L12 Pd3Sn: theory against experiment

Volume
- calculated, CHGNet 0.3.0 (machine-learned potential): 16.51 Å³/atom
- calculated, revTPSS: 15.66 Å³/atom
- calculated, RPBE: 16.9 Å³/atom
- calculated, DFT-PBE: 16.47 Å³/atom
- calculated, rVV10: 16.91 Å³/atom
- calculated, DFT (r2SCAN): 16.02 Å³/atom
- calculated, vdW-DF2: 18.31 Å³/atom
- calculated, PET-OMATPES (a learned potential that was trained on r2SCAN), at its own relaxed structure and not DFT's: 16.09 Å³/atom
- calculated, SevenNet-0 (machine-learned potential): 16.57 Å³/atom
- calculated, HSE06+D3: 15.17 Å³/atom
- calculated, PBE0: 15.96 Å³/atom
- calculated, DFT (LDA): 15.28 Å³/atom
- calculated, hybrid DFT (HSE06): 15.99 Å³/atom
- calculated, rev-vdW-DF2: 16.12 Å³/atom
- expt.: 15.71 Å³/atom (diffraction)
- expt.: 15.61 Å³/atom (diffraction)

Thermal expansion at 300 K
- calculated, DFT (r2SCAN): 13.51 10⁻⁶/K
- calculated, DFT-PBEsol: 12.03 10⁻⁶/K
- calculated, PET-OMAD-S (machine-learned potential): 12.89 10⁻⁶/K
- expt.: 12.8 10⁻⁶/K (293 K)

Lattice constant a
- calculated, DFT-PBEsol: 3.975 Å
- calculated, BEEF-vdW: 4.073 Å
- calculated, DFT-PBE: 4.039 Å
- calculated, HSEsol: 3.955 Å
- calculated, r2SCAN+D3: 3.978 Å
- calculated, r2SCAN+D4: 3.989 Å
- calculated, DFT (r2SCAN): 4.004 Å
- calculated, AM05: 3.968 Å
- calculated, PBE0: 3.997 Å
- calculated, PBE+D3: 3.985 Å
- calculated, RPBE: 4.075 Å
- calculated, DFT (LDA): 3.938 Å
- calculated, hybrid DFT (HSE06): 3.997 Å
- calculated, rVV10: 4.075 Å
- expt.: 3.974 Å (polycrystal, powder XRD)

Melting point
- calculated, DFT-PBEsol: 1522 K
- expt.: 1601 K